First-principles data

With PBEsol, we obtain for ZnSn$_{4}$O$_{5}$ (R-3m, #166) a volume of 14.5 Å³ per atom.
Calculations on fluorite-type CoSi$_{2}$ (Fm-3m, #225) with PBEsol yield a lowest q = 0 optical phonon frequency ν$_{opt}$ (minus sign if imaginary) of 341.1 cm-1.
With PBEsol, we obtain for InBiAsSb (R3m, #160) (cell parameters taken from BiAlAsSb) (remark: doubtful) a mean magnitude of the group velocity on the Fermi surface of 10.34 10⁵ m/s.
With PET-MAD-S 1.6 (machine-learned potential), we obtain for ZnSiN$_{2}$ (R3m, #160) a Voigt–Reuss–Hill shear modulus of 98.30 GPa, an isotropic Young's modulus in the Voigt–Reuss–Hill (VRH) scheme of 250.7 GPa, a second-order elastic constant C$_{11}$ of 347.9 GPa, a second-order elastic constant C$_{12}$ of 112.5 GPa, a second-order elastic constant C$_{13}$ of 95.46 GPa and a second-order elastic constant C$_{33}$ of 369.8 GPa.
Calculations on high tridymite (SiO$_{2}$) (ε_[1-100] = -3%, uniaxial) with PBEsol yield a volume of 16.9 Å³ per atom. As measured, unstrained SiO2 (P63/mmc) has a volume of 15.23 Å³/atom (diffraction).
Calculations on GeTiO$_{4}$ (P-3m1, #164) (P-3m1 chemical order, 62% hetero-pairs) with SevenNet-0 (machine-learned potential) yield a volume of 23.1 Å³ per atom.
Calculations on CdCl$_{2}$ (R-3m, #166) with PBE+D3(BJ) yield a lowest q = 0 optical phonon frequency ν$_{opt}$ (minus sign if imaginary) of 124.9 cm-1, a mean clamped-ion dielectric constant of 3.461 and a n$_{∞}$ (orientational average) of 1.860. Experimentally, it has a refractive index of 1.85 (at 589 nm, middle principal value).
With rigid-ion Morse (force field), we obtain for Ruddlesden-Popper Sr2TiO4 (I4/mmm) (at 8 GPa) a volume of 13.1 Å³ per atom. In experiments on Sr2TiO4 (I4/mmm) at ambient pressure, the volume is 13.58 Å³/atom (diffraction).
Calculations on GeSi$_{5}$ (Imm2, #44) (+3% [001] uniaxial strain, lateral dimensions fixed) with GLLB-SC yield a theoretical minimum direct band gap of 1.512 eV.
Calculations on WNb$_{3}$O$_{8}$ (Cmmm, #65) with r2SCAN yield a density of 7.032 g/cm^3, an average nearest-neighbor distance of 1.997 Å, a lattice parameter a of 6.981 Å, a cell length b of 7.014 Å, a lattice constant c of 5.696 Å and a ⟨d⟩ from the W site to its 6 NNs of 1.990 Å.
With optB86b-vdW, we obtain for 2H-Ge ((10-10) plane strained biaxially by -1.6%) an E$_{strain}$ of 5.708 meV/atom and a mean in-plane stress (negative in compression) of -2.343 GPa.
Calculations on NiCdAg$_{3}$Se$_{4}$ (P-43m, #215) with SevenNet-0 (machine-learned potential) yield an E$_{f}$ of -0.08 eV per atom.
With r2SCANh, we obtain for SnTiBa$_{2}$O$_{6}$ (Pmm2, #25) ((001) plane strained biaxially by -0.75%) a theoretical band-gap energy of 3.30 eV.
Calculations on NbTaO$_{5}$ (Pmm2, #25) ((100) plane strained biaxially by -2%) with PBE yield a lattice parameter a of 3.914 Å, a cell length b of 12.80 Å, a lattice constant c of 3.873 Å, a density of 6.055 g/cm^3, an average nearest-neighbor distance of 1.898 Å and a min. Nb–1NN distance of 1.803 Å.
With PBE, we obtain for Ni$_{3}$Pt$_{2}$Fe$_{4}$Mn (P4mm, #99) a volume of 12.7 Å³ per atom.
With LDA, we obtain for TaNbP2 (P3m1) an E$_{f}$ of -0.15 eV per atom.